1. ordered Hf0.5Zr0.5O2 (Pc), under 16 GPa: GW (G0W0@PBE) calculated smallest valence-to-conduction band gap at the same k-point 5.958 eV
2. Mg2Cd3SeTe4 (Cm), +1.5% strain applied along the [010] axis: PBE0@PBE calculated smallest valence-to-conduction band gap at the same k-point 2.536 eV
3. ε-In2S3: HSE06 calculated smallest valence-to-conduction band gap at the same k-point 1.455 eV [measured: In2S3 (β, I41/amd): smallest direct gap 2.0 eV (300 K, optical)]
4. AsF5 (I4/m): HSE06@PBE calculated smallest valence-to-conduction band gap at the same k-point 5.906 eV
5. scandium lead niobium oxide (ScPb2NbO6) (Amm2): r²SCAN0 calculated smallest valence-to-conduction band gap at the same k-point 4.899 eV [measured: ScPb2NbO6 (alloy, Pm-3m): band gap 3.2 eV (optical absorption edge)]
6. SnGeSeTe (R3m): optB88-vdW calculated smallest valence-to-conduction band gap at the same k-point 0.539 eV
7. Bi2Sb2Se3Te3 (Cm), -1% uniaxial strain along [010]: LDA (remark: doubtful: the gap is so narrow that the bands may be crossed or inverted) calculated smallest valence-to-conduction band gap at the same k-point 0.106 eV
8. molybdenum oxide (MoO2), 2D slab: LDA calculated smallest valence-to-conduction band gap at the same k-point 1.810 eV
9. magnesium zinc chloride (Mg2ZnCl6), 2D slab: HSE06@PBE calculated smallest valence-to-conduction band gap at the same k-point 6.278 eV
10. lutetium gallium oxide (LuGaO3) (P3m1), -3.6% biaxial strain parallel to (0001), zero out-of-plane strain: GW (G0W0@PBE) (remark: doubtful) calculated smallest valence-to-conduction band gap at the same k-point 0.669 eV
11. SnGeSi2O8 (C2): r2SCAN calculated smallest valence-to-conduction band gap at the same k-point 4.114 eV
12. beta-Si3N4 (P63/m): PBE+D3(BJ) calculated smallest valence-to-conduction band gap at the same k-point 4.511 eV [measured: Si3N4 (cubic spinel, Fd-3m): band gap 4.8 eV (powder, soft X-ray absorption and emission spectroscopy)]